USb₂O₆ [C2/m] by r2SCAN+rVV10 (remark: without LO-TO splitting) -> top zone-centre optical mode 803 cm^-1
Ba₄Ta₂O₉ [P3̄c1] by r²SCAN (remark: has imaginary modes; without LO-TO splitting) -> top zone-centre optical mode 747 cm^-1
Bi₂InO₄F [C2/m] by r²SCAN (remark: without LO-TO splitting) -> top zone-centre optical mode 516 cm^-1
C₂H₅KN₃O₃PS₂ [P1̄] by r2SCAN+rVV10 (remark: without LO-TO splitting) -> top zone-centre optical mode 3476 cm^-1
CdSnSbP [Cc] by r2SCAN+rVV10 (remark: without LO-TO splitting) -> top zone-centre optical mode 323 cm^-1
Zn2Te3O8 [C2/c] by r²SCAN (remark: without LO-TO splitting) -> top zone-centre optical mode 751 cm^-1
ordered Zr₀.₁₂₅Ti₀.₈₇₅N [Fm3̄m] by r²SCAN (remark: without LO-TO splitting) -> top zone-centre optical mode 662 cm^-1
wolframite InTaO₄ [P2/c] by r²SCAN (remark: without LO-TO splitting) -> top zone-centre optical mode 821 cm^-1 [expt.: highest zone-centre phonon 829 cm⁻¹ (powder, Raman scattering)]